Calculated properties

DFT-LDA predicts that the (010) surface of TaNbO₅ in P2₁/m (7.7 Å slab) has a CBM depth below vacuum of 4.38 eV.

DFT (PBEsol) gives neutral V_Sb in CoSbS in P2₁3 (supercell size: 24 atoms) an average outward movement of the atoms coordinating the defect site of 0.132 Å and a greatest distance moved by any host atom of 0.158 Å.

DFT (PBE) gives the (112̄0) surface of ordered GaP₀.₄As₀.₄Sb₀.₂ in R3m (8.1 Å slab) a surface energy γ of 0.50 J/m².

DFT (PBE) gives the (101) surface of CsFe2As2 in I4/mmm (3.6 Å film) a vacuum work function of 4.02 eV. Experiment gives CsFe2As2 (122-type iron arsenide, I4/mmm) a work function of 1.3 eV ((001) face, photoemission spectroscopy).

DFT (PBE) gives a neutral Hf vacancy in HfZrGe2S2 in P4mm (24-atom cell) an average DOS within approximately ±0.4 eV of the Fermi level of 0.219 states/eV per atom.

PBE+D3(BJ) predicts that the (11-20) surface of Al3AsSb2 in P3m1 (10.6 Å film) has a CBM depth below vacuum of 4.40 eV.

r2SCAN meta-GGA predicts that ordered In₀.₈Ga₀.₂As₀.₄Sb₀.₆ in Cm has a lattice constant a of 14.71 Å, a b of 4.451 Å, a lattice constant c of 10.92 Å, a ρ of 5.575 g/cm³, an average nearest-neighbour interatomic distance of 2.661 Å and a β (conventional cell) of 119.5 deg.

DFT (PBEsol) gives the (112̄0) surface of CuPt-ordered GaAs₀.₅Sb₀.₅ in R3m (6.3 Å slab) a surface energy γ of 0.61 J/m².

DFT (PBE) gives a neutral Mn-on-Pd antisite in L10 MnPd in P4/mmm (32-atom cell) an average DOS within approximately ±0.4 eV of the Fermi level of 0.537 states/eV per atom, a degree of spin polarisation around EF of -14.06 %, a net spin magnetisation per cell of 4.29 μ_B and a largest local spin magnetic moment μ_spin of 3.803 μ_B.

DFT (PBEsol) predicts that Fe₃Ni₂ in C2/m has a magnetic moment per atom of 1.75 μ_B/atom. Experiment gives Fe0.6Ni0.4 (alloy, Fm-3m) a saturation moment per atom of 1.82 μB.

PBE+D3(BJ) gives a sheet of CrMn₂O₆ in Cmce (1L) an average nearest-neighbour interatomic distance of 1.915 Å, a thickness between the outermost atoms of 1.912 Å and a lattice constant a of 4.990 Å.

DFT-LDA predicts that Si_As in cubic AlAs (substituted fraction x = 1/27) (remark: doubtful: it includes the strain energy of another functional's geometry) has a ΔE_sub of 2.21 eV.

r2SCAN meta-GGA gives the (100) surface of ordered Zr₀.₅Ti₀.₅Si in P2₁/m (15.4 Å slab) (remark: doubtful: it includes the strain energy of another functional's geometry) a surface energy γ of 1.86 J/m².

non-SCC DFTB+LJ (tight binding) predicts that a neutral S interstitial in 2H-MoS2 in P63/mmc (24-atom cell) has a computed largest Eg near the Fermi energy of 1.165 eV and a computed E_gap (HOMO-LUMO) of 1.165 eV.

DFT (PBEsol) predicts that the (112̄0) surface of ordered In₀.₅Al₀.₅Sb in P3m1 (8.9 Å slab) has an IP of 4.93 eV.

DFT (PBE) gives the (11-20) surface of YAlN2 in P3m1 (5.2 Å film) an IP of 3.57 eV.